Crystal, Space group, System, measured, Theory, Remark, top zone-centre optical mode [cm-1]
Cu₂O (red copper oxide), Pn3̄m, ε_biax = +2.4% in the (111) plane, "unstrained Cu2O (cuprite, Pn-3m): highest zone-centre phonon = 605 cm⁻¹ (single crystal, infrared reflectance with Kramers-Kronig transformation)", rigid-ion Morse (force field), without LO-TO splitting, 675
hexagonal lanthanum oxysulphide, -, "(0001) plane strained biaxially by +1.5%, remaining dimensions unchanged", -, RPBE, without LO-TO splitting, 390